Computed values

- AlHfZr6 (P-6m2): optB88-vdW volume per atom 22.0 Å^3/atom
- YGa (Cmcm): DFT-r2SCAN volume per atom 23.9 Å^3/atom [measured: volume 23.79 Å³/atom (diffraction)]
- GeLi2Se4Th (P2/m): optB88-vdW volume per atom 23.7 Å^3/atom
- BiNaO6Ti2 (Pmm2): DFT-r2SCAN volume per atom 12.4 Å^3/atom
- Ca3NP (P63/mmc): OFR2 volume per atom 20.7 Å^3/atom [measured: Ca3NP (Pm-3m): volume 21.16 Å³/atom (diffraction)]
- GaPSeTe3 (P1): DFT-r2SCAN volume per atom 32.2 Å^3/atom
- InNaS (Cmcm): PET-MAD-S 1.6 (machine-learned potential) volume per atom 25.1 Å^3/atom
- In6O12W (R-3): DFT-PBEsol volume per atom 12.3 Å^3/atom [measured: volume 12.19 Å³/atom (diffraction)]